First-principles data

Mo2WCo5Ni4 (Pmm2), at 4 GPa | MS2 | calculated band gap E_g 0.00 eV
Zn4AlGaO7 (P63/mmc), +1.5% biaxial strain in the (0001) plane | PBEsol | calculated band gap E_g 1.20 eV
Pd4NiAuIn6 (I4/mmm) | r2SCAN | calculated band gap E_g 0.00 eV
SrTeO3 (P21/c) | HSE06 | calculated band gap E_g 4.99 eV
TlMgSbBr6 (P-31c) | HSE06 | calculated band gap E_g 3.40 eV
ZrSn2S4Se2 (C2/m) | HSE06+D3 | calculated band gap E_g 1.16 eV
ZrTiN2 (C2), -4.5% biaxial strain in the (010) plane | HSEsol | calculated band gap E_g 0.00 eV
Cr2Ga2SeS5 (Cm), spins ferromagnetic | HSEsol | calculated band gap E_g 1.70 eV
C12H24N2S2 (P-1), at 3 GPa | rVV10 | calculated band gap E_g 1.73 eV
La3GeN (Pm-3m) | r2SCAN | calculated band gap E_g 0.00 eV
UPd5Al2 (I4/mmm) | HISS | calculated band gap E_g 0.00 eV
Föppl-structure LiO, -4.5% biaxial strain in the (10-10) plane | r2SCAN | calculated band gap E_g 2.94 eV [observed: unstrained LiO (P63/mmc): optical gap 3.0 eV (powder, 295 K, UV/Vis diffuse reflectance)]
Au8Zn2Al (C2/m) | HSE06 | calculated band gap E_g 0.00 eV
NaHg2InS4 (Cm), on the lattice of AgHg2InS4 | HSE06 | calculated band gap E_g 1.48 eV
Ta4ReSe10 (Cm) | vdW-DF-cx | calculated band gap E_g 0.00 eV
Sc4PdPt3 (R-3m) | r2SCAN | calculated band gap E_g 0.00 eV
La4Pt2Pd2As3P (C2), +2% biaxial strain in the (001) plane, other dimensions held | HSE06 | calculated band gap E_g 0.00 eV
Mo2ZrS3Te3 (P3m1) | SCAN | calculated band gap E_g 0.00 eV
Cd2Al2Te4Se (P-3m1) | MS2 | calculated band gap E_g 0.44 eV
SiTe (C2), +1% uniaxial strain along [100] | HISS | calculated band gap E_g 0.95 eV [observed: unstrained SiTe (amorphous): optical gap 1.24 eV (mobility edge to mobility edge transition, pump-probe reflectivity)]
CsKH2I4 (I422) | HSE06 | calculated band gap E_g 4.65 eV
Pd2Ga (C2/m) | HISS | calculated band gap E_g 0.00 eV
C8H12N4 (P-1) | vdW-DF-cx | calculated band gap E_g 2.95 eV
Sc5Bi4Se (I4/mmm) | r2SCAN | calculated band gap E_g 0.00 eV